When CrPO4 (Cmcm) is measured, the ordered moment is 2.55 μB (for Cr, give or take 0.1, at 5 K, by neutron diffraction, on a powder). According to r2SCAN, beta-CrPO4 (-1.5% biaxial strain in the (001) plane) (remark: not the ground state) has a harmonic average of the effective mass of holes over crystal directions of 2.306 m_0, a largest on-site spin moment of 2.862 μ_B, an energy difference ΔE with respect to the unstrained lattice of 5.037 meV per atom and a mean in-plane stress σ∥ (positive = tensile) of -4.876 GPa.

According to PBEsol, KTaO3 (Pm-3m) (remark: doubtful) has a harmonic average of the effective mass of holes over crystal directions of 1.458 m_0.

At the GLLB-SC level, a two-dimensional crystal of ZrHf2S6 (+0.75% biaxial strain in its plane) shows a harmonic average of the effective mass of holes over crystal directions of 0.304 m_0.

At the PBE+D3(BJ) level, B2NP (#25) (at 0.5 GPa) shows a harmonic average of the effective mass of holes over crystal directions of 0.478 m_0.

At the PBE+SOC level, NbNaO3 (#221) (remark: doubtful) shows a harmonic average of the effective mass of holes over crystal directions of 1.696 m_0.

According to PBEsol, Pb3Mg2S4Se (#44) (+2% biaxial strain in the (001) plane) has a harmonic average of the effective mass of holes over crystal directions of 0.410 m_0, an energy difference ΔE with respect to the unstrained lattice of 6.148 meV per atom and a mean in-plane stress σ∥ (positive = tensile) of 2.117 GPa.

At the PBEsol level, Al2GaBN4 (#156) shows a harmonic average of the effective mass of holes over crystal directions of 0.664 m_0, a Voigt–Reuss–Hill shear modulus of 86.84 GPa, a Hill Young's modulus EH of 230.0 GPa, an elastic stiffness constant C11 of 318.4 GPa and an elastic stiffness constant C12 of 198.0 GPa.

According to PBEsol, Sn2HfPb3O9 (#65) (remark: doubtful) has a harmonic average of the effective mass of holes over crystal directions of 1.724 m_0.

According to LDA, Sn3SiC4 (#215) has a harmonic average of the effective mass of holes over crystal directions of 0.512 m_0.

According to PBE+D3(BJ), Mo3WSe8 (#25) (+3.6% shear strain between [100] and [010]) has a harmonic average of the effective mass of holes over crystal directions of 0.903 m_0, an energy difference ΔE with respect to the unstrained lattice of 1.779 meV per atom and a shear stress τ of 0.766 GPa.

Measurements on unstrained ZnS (zincblende, F-43m) find a hole mass of 0.59 m_e (300 K). According to PBEsol, sphalerite (ZnS) (+2.4% biaxial strain in the (001) plane) has a harmonic average of the effective mass of holes over crystal directions of 0.349 m_0, an energy difference ΔE with respect to the unstrained lattice of 5.843 meV per atom and a mean in-plane stress σ∥ (positive = tensile) of 2.080 GPa.

According to PBE, chalcostibite CuSbS2 (#62) (+0.8% biaxial strain in the (001) plane) has a harmonic average of the effective mass of holes over crystal directions of 2.503 m_0, an energy difference ΔE with respect to the unstrained lattice of 0.653 meV per atom and a mean in-plane stress σ∥ (positive = tensile) of 0.692 GPa.